Calculated properties

1. fluorite-type NbH$_{2}$ (Fm-3m), neutral vacancy on the hydrogen sublattice (VH), supercell size: 24 atoms: PBE average DOS within approximately ±0.4 eV of the Fermi level 0.359 states/eV per atom
2. orthorhombic VNbS$_{4}$ (Cmmm), (010)-oriented surface, 8.3 Å thick layer: PBEsol average DOS within approximately ±0.2 eV of the Fermi level 0.689 states/eV per atom
3. tetragonal SnSi$_{2}$Ge$_{3}$ (I-4m2), (100)-oriented surface, 8.2 Å film with H-terminated surfaces: PBE slab thickness between the outermost non-H nuclei 6.283 Å, closest contact distance among atoms other than hydrogen 2.411 Å
4. monoclinic Cs$_{6}$InAs$_{3}$ (P2$_{1}$/m), (010)-oriented surface, 12.9 Å thick layer: HSE06@PBE ionization potential (IP) 2.2 eV
5. monoclinic AlGaO$_{3}$: revPBE+D3 average volume per atom 10 Å³ per atom
6. monoclinic NbWS$_{2}$Te$_{2}$ (Pm): optB88-vdW (remark: doubtful) average DOS within approximately ±0.4 eV of the Fermi level 0.489 states/eV per atom
7. monoclinic MgBe$_{2}$PN (C2/m): PET-OMAD-S (machine-learned potential) formation energy per atom -0.6 eV per atom
8. trigonal Ti$_{2}$VCN$_{2}$ (P-3m1): PET-OMAD-S (machine-learned potential) (remark: without LO-TO splitting) highest Γ-point phonon frequency 684 cm^-1
9. rhombohedral Ga$_{5}$PAs$_{2}$Sb$_{2}$ (R3m), (11-20)-oriented surface, 4.1 Å thick layer: HSE03 CBM depth below vacuum 3.6 eV
10. cubic InTe (Fm-3m): MACE-MPA-0 (machine-learned potential) G$_{Hill}$ 14.99 GPa, Young's modulus (Voigt–Reuss–Hill average) 39.46 GPa, C$_{11}$ 66.46 GPa, C$_{12}$ 20.54 GPa, C$_{44}$ 11.19 GPa, polycrystalline Poisson's ratio ν (Hill average) 0.317
11. Ta2NbGe3Si3 (C2), (001) surface, 6.7 Å film: LDA (remark: doubtful: it includes the strain energy of another functional's geometry) surface formation energy 2.4 J/m^2
12. trigonal GaAlNP (P3m1), oxygen atom occupying a nitrogen lattice site (ON) (next to 4 Ga), 25% O doping, +0.8% biaxial strain in the (0001) plane: LDA theoretical energy separation between the highest filled and lowest empty states 0.000 eV
13. SrCaBr4 (R-3m), (11-20) surface, 10.4 Å film: HSE06@PBE ionization potential (IP) 6.8 eV
14. bulk Janus 2H-MoSSe: PBE0 theoretical widest gap in the density of states around E$_{F}$ 2.078 eV, theoretical energy separation between the highest filled and lowest empty states 2.078 eV; vs lab value: MoSSe (P3m1): optical gap 1.78 eV (film, 1 layer, 0 K, photoluminescence of the neutral exciton)
15. Cu3Au-type PtNi$_{3}$, silver atom occupying a platinum lattice site (AgPt), 1 of 8 replaced: PBE average DOS within approximately ±0.4 eV of the Fermi level 1.511 states/eV per atom, spin polarization near the Fermi level -55.23 %, total magnetization of the cell 18.18 Bohr magnetons, highest spin moment of any atom 0.671 Bohr magnetons
16. hexagonal CrSi$_{2}$, (0001)-oriented surface, 8.4 Å thick layer: r2SCAN (remark: doubtful) vacuum work function 4.2 eV; vs lab value: CrSi2 (C40, P6222): work function 3.9 eV
17. monoclinic AlAs (C2/m): PBE average volume per atom 24 Å³ per atom; vs lab value: AlAs (F-43m): volume 22.67 Å³/atom (diffraction)
18. monoclinic GeSi$_{2}$N$_{4}$ (P2$_{1}$/m), oxygen atom occupying a nitrogen lattice site (ON) (site 3 of 4), 1 of 16 replaced: MACE-MPA-0 (machine-learned potential) ΔE$_{sub}$ -1.7 eV
19. trigonal LiAlS$_{2}$ (P3m1), (11-20)-oriented surface, 5.6 Å thick layer: PBEsol CBM depth below vacuum 3.5 eV
20. orthorhombic Nb$_{2}$O$_{5}$ (Pbam): r2SCAN theoretical bandgap energy 3.0 eV; vs lab value: Nb2O5 (amorphous): band gap 3.4 eV
21. MgZn2O3 (Cm): LDA theoretical widest gap in the density of states around E$_{F}$ 1.705 eV, theoretical energy separation between the highest filled and lowest empty states 1.705 eV; vs lab value: MgZn2O3 (alloy, P63mc): band gap 3.99 eV (film, optical transmission)
22. TiSnS4 (P2/m), sheet, 2 layers: vdW-DF-cx vacuum work function 6.4 eV
23. tetragonal Pt$_{2}$Si (I4/mmm): PBE (remark: doubtful: it includes the strain energy of another functional's geometry) formation energy per atom -0.7 eV per atom; vs lab value: formation enthalpy -190 kJ/mol (298.15 K, calorimetry)
24. α-cristobalite GeO$_{2}$, (001)-oriented surface, 5.5 Å thick layer: PBEsol CBM depth below vacuum 6.0 eV
25. cubic BAs, (110)-oriented surface, 20.4 Å thick layer: HSE06@PBE theoretical direct band gap 2.266 eV; vs lab value: bulk BAs (zinc blende, F-43m): smallest direct gap 4.12 eV (300 K, spectroscopic ellipsometry)
26. rhombohedral Cd$_{2}$Zn$_{5}$O$_{7}$ (R3m), nitrogen atom occupying an oxygen lattice site (NO) (site 5 of 7), 14.3% N doping: r2SCAN (remark: doubtful) total magnetization of the cell 0.356 Bohr magnetons, highest spin moment of any atom 0.178 Bohr magnetons
27. MgZn3S3Se (Pm): r2SCAN volumetric mass density 3.900 g/cm³, mean nearest-neighbor separation 2.366 Å, a-axis length 5.529 Å, unit-cell edge length b 3.903 Å, c 7.805 Å, lattice angle β of the conventional cell 90.07 degrees
28. trigonal MgZnSe$_{2}$ (P3m1), (11-20)-oriented surface, 6.2 Å thick layer: PBEsol ionization potential (IP) 6.0 eV
29. tetragonal In$_{2}$AlGaSb$_{4}$ (P-42m): rSCAN (remark: doubtful: it includes the strain energy of another functional's geometry) mixing energy relative to InAlSb$_{2}$ and InGaSb$_{2}$ in the P-4m2 structure 1.071 meV/atom
30. tetragonal V$_{2}$CN (P4/mmm), (110)-oriented surface, 8.3 Å thick layer: LDA vacuum work function 4.5 eV
31. rutile RhO$_{2}$, (110)-oriented surface, 12.7 Å thick layer: r2SCAN surface formation energy 1.5 J/m^2
32. 3R-WS$_{2}$, 2D sheet, thickness of 2 layers: PBE0@PBE (remark: doubtful) CBM depth below vacuum 3.2 eV